Computed values

Crystal & Space group & Case & Functional & Mean lattice thermal conductivity at 300 K by the Boltzmann equation in a learned potential [W/(m K)] & Lattice thermal conductivity in its best direction at 300 K by the Boltzmann equation in a learned potential [W/(m K)] & Lattice thermal conductivity in its worst direction at 300 K by the Boltzmann equation in a learned potential [W/(m K)] & Ratio of the best direction's lattice thermal conductivity to the worst's at 300 K by the Boltzmann equation in a learned potential & Mean lattice thermal conductivity with one isotope of each element at 300 K by the Boltzmann equation in a learned potential [W/(m K)] & Mean width of the phonons, as a share of their frequency, at 300 K by the Boltzmann equation in a learned potential [%] & expt. \\
\hline
SnAlCuNiHf₂ & Pmm2 & temperature: 300 & Boltzmann equation in PET-MAD, on a structure that the potential relaxed and DFT didn't & 9.42 & 9.94 & 8.58 & 1.16 & 9.52 & 0.91 & - \\
Bi₈Sn₂CuRh₉Zr₁₀ & P-4 & temperature: 300 & Boltzmann equation in PET-MAD, on a structure that the potential relaxed and DFT didn't & 6.34 & 6.80 & 6.11 & 1.11 & 6.36 & 0.67 & - \\
ZnMgTe₂ & P-4m2 & temperature: 300 & Boltzmann equation in PET-MAD, on a structure that the potential relaxed and DFT didn't & 14.70 & 15.48 & 13.14 & 1.18 & 15.36 & 0.82 & - \\
HfSiO₄ & I4₁/amd & temperature: 300 & Boltzmann equation in PET-MAD, on a structure that the potential relaxed and DFT didn't & 21.48 & 26.93 & 18.76 & 1.44 & 21.65 & 0.95 & thermal conductivity 13.3 W/(m K) (polycrystal, 97.6% dense, 303 K, laser flash and hot disk) \\